First-principles data

[PBEsol] tetragonal GeSn4S2Te3 [I4mm], P = 1.5 GPa: computed band gap = 0.0 eV
[PBEsol] Ti3TlC [Pm-3m]: density = 8.015 g/cm³, mean distance to the nearest neighbour = 2.279 Å, lattice constant a = 4.209 Å, mean distance from the Tl site to its 12 nearest neighbours = 2.976 Å [expt.: a = 4.209 Å (cubic antiperovskite)]
[LAK] monoclinic HfTiRu2O8 [P2/m], +2.4% uniaxial deformation along [100] (remark: doubtful: the average over energy may be far from the value at the Fermi level itself, and can even change the other way): density of states within about 0.4 eV of the Fermi level = 0.615 states/eV per atom
[PBE] FeCoNi2B4 [Pmm2]: volume = 8 Å³ per atom
[SevenNet-0+D3(BJ) (machine-learned potential)] cubic Cs2PdF6 [Fm-3m], at the lattice parameters of Rb2PdF6: lowest optical phonon at the zone centre (negative if imaginary) = 70.67 cm⁻¹
[SevenNet-l3i5 (machine-learned potential)] Ti2TaNi2PdGe3 [Amm2], -1.5% biaxial strain in the (001) plane: energy relative to the unstrained cell = 5.348 meV/atom, mean in-plane stress, positive in tension = -3.993 GPa
[PBE] hexagonal Mg3Ir [P63/mmc]: volume = 19 Å³ per atom [expt.: volume = 18.43 Å³/atom (diffraction)]
[r²SCAN] B3 aluminium phosphide (remark: without LO-TO splitting): highest zone-center phonon frequency = 439 cm⁻¹ [expt.: zone-centre TO phonon = 54.5 meV, or 440 cm⁻¹ (zincblende)]
[r²SCAN] tetragonal ScAlN2 [P4/mmm]: formation energy = -1.7 eV per atom
[PBEsol] tetragonal SrHf3O6 [P4/mmm]: density of states within about 0.2 eV of the Fermi level = 0.502 states/eV per atom
[PBEsol] orthorhombic InAu3S2 [Pmma]: volume = 26 Å³ per atom
[PBE] monoclinic La7Ni4B9 [C2/m]: formation energy = -0.1 eV per atom
[vdW-DF-C09] rutile tungsten dioxide: density of states within about 0.2 eV of the Fermi level = 0.315 states/eV per atom
[PET-MAD-S 1.6 (machine-learned potential)] Sc2PCl3 [P4/mmm], +1.5% uniaxial strain along [110]: volume = 23 Å³ per atom
[HSE06@PBE] orthorhombic SnSiO4 [C2221]: computed band gap = 4.7 eV
[PBEsol] Pd6Si2Ge [P-62m]: density = 9.967 g/cm³, mean distance to the nearest neighbour = 2.466 Å
[r²SCAN] orthorhombic Y2Al2GeSi [Amm2], P = 16 GPa: density of states within about 0.2 eV of the Fermi level = 0.243 states/eV per atom
[HSEsol] Ba2HfPbO6 [P4/mmm]: computed band gap = 2.5 eV
[PW91] cubic SiSn [Fm-3m]: bulk modulus = 63 GPa
[AM05] hexagonal Mn4S2TeSe [P-6m2] (remark: not the ground state; doubtful: it includes the strain energy of another functional's geometry): formation energy = -0.2 eV per atom
[GLLB-SC] InScO3 [P3m1], +1.2% biaxial strain in the (11-20) plane: mean electron effective mass = 0.40 electron masses
[PBEsol] tetragonal TaTiNb2Cu4 [P4mm], P = 16 GPa: density of states within about 0.2 eV of the Fermi level = 0.812 states/eV per atom
[PBEsol] CdZnS2 [P-4m2], on the lattice of CdZnSe2: bulk modulus = 35 GPa
[r²SCAN] WMo3O12, sheet, under an in-plane biaxial strain of -1% (remark: doubtful): electron affinity = 7.3 eV